{"compound": "KRb3F8", "space_group": "#71", "method": "GGA-PBEsol", "highest zone-centre vibration of the computed cell [cm⁻¹]": 424.9}
{"compound": "Pd5SiAs", "space_group": "#123", "method": "DFT-LDA", "volume [Å³/atom]": 14.6}
{"compound": "HfPt4S10", "space_group": "#12", "system": "on the lattice of HfSn4S10", "method": "evGW0@PBEsol", "calculated band gap [eV]": 1.96}
{"compound": "H4SnP2F2", "space_group": "C2/m", "system": "-2% biaxial strain in the (001) plane", "method": "TASK", "calculated smallest direct gap [eV]": 2.699}
{"compound": "Mn2CoIn", "space_group": "#216", "system": "-1.5% biaxial strain in the (111) plane", "method": "HSE", "remark": "not the ground state; doubtful", "lowest optical phonon at the zone centre (negative if imaginary) [cm⁻¹]": 131.0}
{"compound": "Mg2Zn3Se4Te", "space_group": "R3m", "method": "PET-MAD-S 1.6 (machine-learned potential)", "bulk modulus [GPa]": 50}
{"compound": "Cd2Sc3InO8", "space_group": "#166", "system": "-3.6% biaxial strain in the (0001) plane, other dimensions held", "method": "SevenNet-0 (machine-learned potential)", "energy relative to the unstrained cell [meV/atom]": 35.58, "mean in-plane stress, positive in tension [GPa]": -12.36}
{"compound": "KTlBa2Br6", "space_group": "#146", "system": "on the lattice of KTlPb2Br6", "method": "r²SCAN", "remark": "without LO-TO splitting", "highest zone-center phonon frequency [cm-1]": 157}
{"compound": "BaCuP", "space_group": "#187", "method": "vdW-DF2", "remark": "without LO-TO splitting", "highest zone-center phonon frequency [cm-1]": 172}
{"compound": "Zr3C2Si", "space_group": "P63/mmc", "method": "r²SCAN", "phonon-limited resistivity at 300 K [μΩ cm]": 30.4}
{"compound": "Ga3Al2P5", "space_group": "#44", "system": "on the lattice of Ga3Al2As5", "method": "r²SCAN", "mean distance to the nearest neighbour [Å]": 2.453, "mean distance from the P site to its 4 nearest neighbours [Å]": 2.456}
{"compound": "Li2BaSiS4", "space_group": "#121", "system": "on the lattice of Li2RaSiS4", "method": "GGA-PBEsol", "calculated band gap [eV]": 2.56}
{"compound": "Cu2Al2S3Te", "space_group": "C2", "system": "+2.25% biaxial strain in the (100) plane, other dimensions held", "method": "PET-MAD-S 1.6 (machine-learned potential)", "energy relative to the unstrained cell [meV/atom]": 9.402, "mean in-plane stress, positive in tension [GPa]": 3.108}
{"compound": "ZnTe", "space_group": "F-43m", "system": "+1% uniaxial strain along [111]", "measured": "unstrained ZnTe (F-43m): volume = 28.08 Å³/atom (diffraction)", "method": "PET-OMat-S (machine-learned potential)", "volume [Å³/atom]": 29.7}
{"compound": "Ti2VC2", "space_group": "#166", "method": "PET-OMat-S (machine-learned potential)", "elastic constant C44 [GPa]": 71.11, "Poisson's ratio (Hill average)": 0.272, "longitudinal speed of sound in a polycrystal [km/s]": 8.104, "transverse speed of sound in a polycrystal [km/s]": 4.533, "elastic Debye temperature [K]": 665.9}
{"compound": "NaRhGa", "space_group": "#129", "method": "GGA-PBEsol", "volume [Å³/atom]": 20.3}
{"compound": "chalcopyrite CdSiAs2", "space_group": "#122", "system": "-1% biaxial strain in the (100) plane", "method": "PET-MAD-S 1.6 (machine-learned potential)", "volume [Å³/atom]": 23.7}
{"compound": "Ge2Si3", "space_group": "P63/mmc", "method": "rMS-RPBEl", "density of states within about 0.2 eV of the Fermi level [states/eV per atom]": 0.349}
{"compound": "CuAl3As2Se2", "space_group": "#115", "method": "MACE-MPA-0 (machine-learned potential)", "shear modulus (Hill average) [GPa]": 30.18, "Young's modulus (Hill average) [GPa]": 79.16, "elastic constant C11 [GPa]": 121.8, "elastic constant C12 [GPa]": 31.88, "elastic constant C13 [GPa]": 57.73, "elastic constant C33 [GPa]": 91.99}
{"compound": "RuRh3Ga4", "space_group": "#123", "method": "r²SCAN", "phonon-limited resistivity at 300 K [μΩ cm]": 10.1}
{"compound": "MnVCo6Ga4", "space_group": "C2/m", "method": "BLYP", "net magnetic moment [μB/atom]": 0.52}
{"compound": "zinc-blende InP", "space_group": "F-43m", "measured": "band gap = 1.35 eV (sphalerite, at Γ)", "method": "PBEsol+D3(BJ)", "calculated band gap [eV]": 0.49}
{"compound": "Hf2TiSe6", "space_group": "C2/m", "method": "HSE", "calculated smallest direct gap [eV]": 0.743}
{"compound": "Cs3H2F", "space_group": "Immm", "method": "SevenNet-l3i5 (machine-learned potential)", "volume [Å³/atom]": 33.2}